Simulation summary

When LuGa3O6 [P21/c] is calculated with r²SCAN+rVV10, the volume is 10.3 Å³/atom.
When CdTe [R-3] is calculated with r²SCAN+rVV10, the formation energy is -0.41 eV/atom. Experimentally, CdTe (F-43m) has a formation enthalpy of -102 kJ/mol (293 K).
When ThFe2GeC [P63/mmc] is calculated with r²SCAN, the shear modulus is 49 GPa and the Young's modulus is 128 GPa.
We ran r²SCAN on SrNb [P-3m1] (remark: the magnetic order is undecided) and found that its largest atomic moment is 0.23 μB, its magnetisation is 0.00 T, its size of the spin polarisation at Fermi level is 0.00 % and its lead of parallel spins over the best other order is -2 meV per magnetic atom.
When TaCo4Ge4 [C2/m] is calculated with r²SCAN, the largest atomic moment is 1.25 μB, the magnetisation is 0.00 T and the size of the spin polarisation at Fermi level is 0.00 %.
When potassium sodium hexafluorosilicate (KNaSiF6) [Pna21] is calculated with r²SCAN, the volume is 13.6 Å³/atom. Experimentally, KNaSiF6 (Pnma) has a volume of 13.94 Å³/atom (diffraction).
We ran r²SCAN+rVV10 on GeS3 [P21/c] and found that its formation energy is -0.24 eV/atom.
When BaMnSc2S5 [Cmcm] is calculated with r²SCAN, the formation energy is -1.98 eV/atom.
When VSb3S6 [P21/m] is calculated with r²SCAN+rVV10, the volume is 23.3 Å³/atom.
We ran r²SCAN+rVV10 on KHf2V3O12 [R-3c] and found that its formation energy is -3.00 eV/atom.
When ScRh3O6 [Pca21] is calculated with r²SCAN, the magnetic moment is 0.00 μB/atom.
When BiMoS3 [P-3] is calculated with r²SCAN+rVV10, the formation energy is -0.67 eV/atom.
When ScGaHfO5 [P21/m] is calculated with r²SCAN, the calculated band gap is 5.10 eV.
When VAu [I41/amd] is calculated with r²SCAN, the magnetic moment is 0.00 μB/atom.
When Ru3Pd [P-3m1] is calculated with r²SCAN, the formation energy is 0.01 eV/atom.
When HgThMoSe6 [P21] is calculated with r²SCAN+rVV10, the magnetic moment is 0.00 μB/atom.